r2SCAN+D4 with independent particles and HSE06's gap run on Ge₁₁S₁₄ (space group Amm2, orthorhombic) finished: spread of the onset of absorption between polarisations = 1.00 eV, limiting solar efficiency of a film 500 nm thick = 24.5 %, electronic permittivity by independent particles = 6.46, absorption coefficient at 589 nm = 10.80 per μm
r2SCAN+rVV10 run on ordered Hg₀.₅Cd₀.₅As₂ (space group F222, orthorhombic) finished: density = 6.76 g/cm³, energy above competing phases = 24 meV/atom, cohesive energy = 2.43 eV/atom
r2SCAN+rVV10 run on ordered W₀.₅Mo₀.₅S₄ (space group P1, triclinic) finished: static permittivity = 7.1
r²SCAN run on CsCuGeTe₃ (space group P4cc, tetragonal), (110) surface (remark: perhaps lowered by a distortion) finished: surface energy = 0.16 J/m2
r2SCAN+rVV10 run on KAl2GeAs (space group P-3m1), (01-12) surface finished: ionization energy = 3.41 eV
Meep, on r2SCAN with the gap of HSE06 run on α-MgAgSb finished: wire-grid extinction ratio at 365 nm = 39.6 dB, wire-grid transmittance at 365 nm = 66 %
r²SCAN run on La₆Ni₆P₁₆S (space group R3m, rhombohedral) finished: energy of formation = -1.02 eV/atom
r²SCAN run on ordered Ba₁.₅Sr₀.₅ScTaO₆ (space group P4₂/mcm, tetragonal) finished: static permittivity = 45.1
r²SCAN run on V₂Mn₅Co₂Al₃ (space group I-4m2, tetragonal), (116) surface finished: work function = 4.65 eV
r2SCAN+U run on BaMn₂V₂O₈ (space group R-3, rhombohedral) finished: bulk modulus = 72 GPa
HSE06 run on Lu₂Si₂O₇ (space group P2₁/c, monoclinic) finished: calculated band gap = 6.65 eV; vs experiment: Lu2Si2O7 (C2/m): optical gap = 7.15 eV (10 K, exciton peak in synchrotron VUV luminescence excitation)
HSE06 run on Sc(OCN)(OH)₂ (space group Ima2, orthorhombic) finished: net moment = 0.00 μB/atom